At the DFT (r2SCAN) level, NaScSe2O6 [Pnma] (+4.5% shear strain between [010] and [100]) shows a shear stress of 0.554 GPa.

According to revPBE+D3(BJ), CdPbSeTe [P3m1] (remark: without LO-TO splitting) has a top optical phonon of 176 cm-1.

According to WC, LaPt3Ga2 [P6/mmm] (+3% biaxial strain in the (0001) plane) has a density of states within about 0.2 eV of the Fermi level of 0.413 states/eV per atom, an energy relative to the unstrained cell of 24.91 meV/atom and a mean in-plane stress, positive in tension of 6.988 GPa.

According to DFT (PBE), α-BaSnP2O8 ([001] axis strained uniaxially by +1.6%) has a computed smallest direct gap of 3.334 eV. Experimentally, unstrained BaSnP2O8 (C2/m) has an optical gap of 3.65 eV (UV absorption edge, UV-Vis absorption).

According to hybrid DFT (HSE06), Cd4Se3Te [P3m1] ((0001) biaxial strain, ε = +2.4%) has a computed band gap of 0.99 eV.

According to DFT (PBE), a sheet of BiSbSe3 (+1.5% biaxial strain in its plane) has a hole mass (harmonic mean over directions) of 0.980 m_e.

According to DFT (PBEsol), thallium bismuth selenide (TlBiSe2) [R-3m] ((0001) biaxial strain, ε = +1%) has an energy relative to the unstrained cell of 1.089 meV/atom and a mean in-plane stress, positive in tension of 0.646 GPa.

According to SevenNet-l3i5 (machine-learned potential), TiCu intermetallic [R-3m] has a volume of 14.9 Å³/atom. Experiment gives TiCu (P4/mmm) a volume of 14.08 Å³/atom (diffraction).

According to DFT (r2SCAN), Zr10AlCd6Sn intermetallic [P-31m] has a density of states within about 0.4 eV of the Fermi level of 1.053 states/eV per atom.

According to HSE06@PBE, W2TeO9 [Cmmm] (+1.5% shear strain between [100] and [001]) has a computed band gap of 2.24 eV.

At the SevenNet-l3i5 (machine-learned potential) level, Cd2PbSSe2 [I-4m2] shows a volume of 32.0 Å³/atom.

At the PBEsol+D3(BJ) level, Ga2AlN3 [Cc] (remark: doubtful: it includes the strain energy of another functional's geometry) shows an energy of formation of -0.88 eV/atom.